DFT results

B4 Mo1 Nb1 Ta2 in Amm2, #38 | DFT (LDA) | atomic volume: 10.7 Å³/atom
B4 Rh2 Ta1 in Immm, #71 | PET-OMat-S (machine-learned potential) | atomic volume: 9.6 Å³/atom
Al1 Si1 Te3 in P-31m, #162 | r2SCAN+rVV10 | atomic volume: 29.2 Å³/atom
Ir10 Ni1 Pt1 in I4/mmm, #139 | MS-B86bl | atomic volume: 13.8 Å³/atom
Au1 Cs5 S2 Se1 in P4/mmm, #123 | DFT-r2SCAN | atomic volume: 52.5 Å³/atom
CsAlO₂ (cesium aluminate) in I4₁/amd, #141 | DFT-HSE06 | atomic volume: 16.8 Å³/atom [expt.: CsAlO2 (Fd-3m): volume 16.60 Å³/atom (diffraction)]
Co1 La1 Si1 in I4₁md, #109 | DFT-r2SCAN | atomic volume: 20.1 Å³/atom
chalcopyrite silver indium telluride | DFT-HSE06 | atomic volume: 34.2 Å³/atom [expt.: volume 33.02 Å³/atom (diffraction)]
C4 Hf1 Si1 V2 in P3m1, #156 | vdW-DF3-opt1 | atomic volume: 12.1 Å³/atom
Re1 Ti1 in Pm-3m, #221 | AM05 | atomic volume: 14.6 Å³/atom [expt.: volume 15.16 Å³/atom (diffraction)]
Ru3 Si2 W1 in P4/mmm, #123 | HISS | atomic volume: 12.7 Å³/atom
Ag1 In3 La2 in P3m1, #156, at 1.5 GPa | DFT-HSE06 | atomic volume: 27.1 Å³/atom
Ca3 Cl3 S1 Se2 Tl3 in Cm, #8 | SCAN+rVV10 | atomic volume: 28.8 Å³/atom
SrAuZn in Imma | DFT-PBEsol | atomic volume: 21.6 Å³/atom
Ca1 Mg3 N6 Ta2 in P1, #1 | PET-OMat-S (machine-learned potential) | atomic volume: 14.3 Å³/atom
Lu1 Pd2 Sn1 in Fm-3m, #225 | DFT-r2SCAN | atomic volume: 18.5 Å³/atom [expt.: volume 18.34 Å³/atom (diffraction)]
ordered Rb₀.₅K₀.₅CuO in Amm2, #38 | DFT-r2SCAN | atomic volume: 22.5 Å³/atom
Ba3CaSe4 in Cmmm | DFT-r2SCAN | atomic volume: 34.1 Å³/atom
S1 Se3 Sn1 Zr1 in Cm, #8 | optB88-vdW | atomic volume: 25.9 Å³/atom
Hf2 N1 Zn1 in P6₃/mmc, #194, at 3 GPa | DFT-PBEsol | atomic volume: 15.0 Å³/atom
S1 Se1 W1 in R3m, #160, +1.5% biaxial strain in the (0001) plane | GFN1-xTB (tight binding) (remark: doubtful: it relaxed to a cell whose proportions differ from the given one's by over 8%) | atomic volume: 18.0 Å³/atom
O8 Ti3 W1 in Immm, #71 | HSE12 | atomic volume: 10.5 Å³/atom
Ac4 I2 N2 Se1 Te1 in Cm, #8 | DFT-PBEsol | atomic volume: 32.0 Å³/atom
Ag1 Ga1 S1 Te1 in I2₁2₁2₁, #24 | PET-MAD-S 1.6 (machine-learned potential) | atomic volume: 25.7 Å³/atom
Ge1 Ru5 in P2/m, #10, +1% uniaxial strain along [010] | DFT-PBEsol (remark: doubtful: it relaxed to a cell whose proportions differ from the given one's by over 8%) | atomic volume: 13.6 Å³/atom
rutile-type ZrO2 in P42/mnm | DFT-HSE06 | atomic volume: 12.8 Å³/atom [expt.: ZrO2 (P21/c): volume 11.88 Å³/atom (diffraction)]
C7 Si4 Zr3 in R3m, #160 | DFT-r2SCAN | atomic volume: 12.9 Å³/atom
ordered Sn₀.₂₅Si₀.₇₅ in C2/m, #12 | r2SCAN0 | atomic volume: 23.1 Å³/atom
Cl3 In1 Mg1 in Pm-3m, #221 | DFT-r2SCAN | atomic volume: 24.6 Å³/atom
Hf1 Mo4 Sc1 in F-43m, #216, at 5 GPa | DFT (LDA) | atomic volume: 16.7 Å³/atom
ordered Si₀.₅Ge₀.₂₅Sn₀.₂₅ in P3m1, #156, -3% biaxial strain in the (10-10) plane | DFT-PBEsol | atomic volume: 23.0 Å³/atom
Cs2 Na1 Nb1 Se4 in I-42m, #121 | MACE-MPA-0+D3(BJ) (machine-learned potential) | atomic volume: 33.9 Å³/atom